First-principles data

We ran r²SCAN on germanium at the arsenic position (site 2 of 6) in trigonal InAl2As3 (P3m1) (site fraction 1/24) and found that its unit-cell edge length a is 4.094 Å, its unit-cell edge length c is 20.37 Å, its avg. dopant–NN distance (4 neighbors) is 2.489 Å and its lattice volume change on a per-atom basis is 0.007 %. When TiRu4NiAl2 (R-3m) is calculated with r²SCAN, the unit-cell edge length a is 4.219 Å and the unit-cell edge length c is 20.60 Å. When rhombohedral Ga2SnI6 (R3) is calculated with HSE06+D3, the unit-cell edge length a is 7.469 Å, the unit-cell edge length c is 23.97 Å, the mass density is 4.386 g cm⁻³, the mean nearest-neighbor separation is 2.634 Å and the mean layer spacing is 7.990 Å. When tetragonal LaRuFeP2 (I-4m2) is calculated with r²SCAN, the unit-cell edge length a is 3.913 Å, the unit-cell edge length c is 11.03 Å, the mass density is 7.034 g cm⁻³, the mean nearest-neighbor separation is 2.449 Å and the shortest interatomic distance d_min is 2.258 Å. When rhombohedral Mn2Cr3FeO8 (R-3m) is calculated with r²SCAN, the unit-cell edge length a is 5.967 Å and the unit-cell edge length c is 14.56 Å. When arsenic at the selenium position in orthorhombic MoSSe (Pnnm) (site fraction 1/8) is calculated with r²SCAN+D3(BJ), the unit-cell edge length a is 5.610 Å, the b-axis lattice constant is 12.52 Å, the unit-cell edge length c is 3.244 Å, the avg. dopant–NN distance (3 neighbors) is 2.523 Å and the lattice volume change on a per-atom basis is -1.093 %. We ran r²SCAN on antimony at the bismuth position in cubic Pd2AuBi (Fm-3m) (site fraction 1/8) and found that its unit-cell edge length a is 6.620 Å, its avg. dopant–NN distance (8 neighbors) is 2.752 Å and its lattice volume change on a per-atom basis is -0.509 %. When triclinic Pb3SnSSe3 (P1) is calculated with HSE, the unit-cell edge length a is 4.302 Å, the b-axis lattice constant is 7.473 Å and the unit-cell edge length c is 7.485 Å. We ran r²SCAN on Ni substituting for Mn in MnBiAsO5 (P-1) (1 in 4) and found that its unit-cell edge length a is 5.329 Å, its b-axis lattice constant is 6.860 Å, its unit-cell edge length c is 6.900 Å, its avg. dopant–NN distance (6 neighbors) is 2.090 Å and its lattice volume change on a per-atom basis is -1.571 %. We ran HSE on triclinic Li6Ta6O17N (P1) and found that its unit-cell edge length a is 6.568 Å, its b-axis lattice constant is 7.469 Å and its unit-cell edge length c is 8.190 Å. When tetragonal Pb5S4Se (I4/m) is calculated with r²SCAN, the unit-cell edge length a is 9.513 Å, the unit-cell edge length c is 6.017 Å, the mass density is 7.582 g cm⁻³, the mean nearest-neighbor separation is 2.975 Å and the shortest interatomic distance d_min is 2.967 Å. When cubic Ra2FeTaO6 (Fm-3m) is calculated with r²SCAN (remark: not the ground state), the unit-cell edge length a is 8.224 Å. When monoclinic zinc diarsenide is calculated with r²SCAN, the unit-cell edge length a is 9.260 Å, the b-axis lattice constant is 7.698 Å, the unit-cell edge length c is 8.023 Å and the conventional-cell β is 102.5 °. Experimentally, ZnAs2 (P21/c) has a = 9.287, b = 7.691, c = 8.01 Å (X-ray diffraction, on the paper's own axes). We ran r²SCAN on tetragonal RuNi4 (I4/m) and found that its unit-cell edge length a is 5.608 Å, its unit-cell edge length c is 3.510 Å, its mass density is 10.10 g cm⁻³, its mean nearest-neighbor separation is 2.483 Å and its shortest interatomic distance d_min is 2.480 Å. When tetragonal Mg2YGe2 (I4/mmm) is calculated with r²SCAN, the unit-cell edge length a is 4.221 Å and the unit-cell edge length c is 11.75 Å. When Ti4N5 (I4/m) is calculated with r²SCAN, the unit-cell edge length a is 6.662 Å and the unit-cell edge length c is 4.128 Å.